First-principles data

Calculations on SeTe<sub>5</sub>Zn<sub>6</sub> [P3m1] with MACE-MPA-0 (machine-learned potential) yield a bulk elastic modulus of 47 GPa.
With SevenNet-0 (machine-learned potential), we obtain for F<sub>6</sub>Rb<sub>2</sub>Th [P-62m] a volume of 18.1 Å3/atom. Experiment gives it a volume of 17.29 Å³/atom (diffraction).
With B3LYP, we obtain for galena (PbS) [Fm-3m] a theoretical E<sub>gap</sub> of 1.13 eV. Experimentally, PbS (Fm-3m) has a band gap of 0.41 eV (powder, diffuse reflectance).
With PBE, we obtain for SrHgPI [Pmm2] (remark: without LO-TO splitting) a top zone-centre optical mode of 316 1/cm.
With PBEsol, we obtain for LaP<sub>4</sub>Ru<sub>4</sub>Y [C2/m] a density of states within about 0.2 eV of the Fermi energy of 0.416 states/eV per atom.
Calculations on Ge<sub>2</sub>O<sub>8</sub>SiSn [P3m1] with rigid-ion Morse (force field) yield a volume of 21.6 Å3/atom.
Calculations on a sheet of SnGeSeTe with HSE06@PBE (remark: doubtful: the step to a band edge, which was taken from another method's bands, may not hold here) yield an ionization potential of 3.93 eV.
Calculations on SnSi3O8 [C2/m] (+1% biaxial strain in the (100) plane) with PBE yield a theoretical E<sub>gap</sub> of 2.87 eV.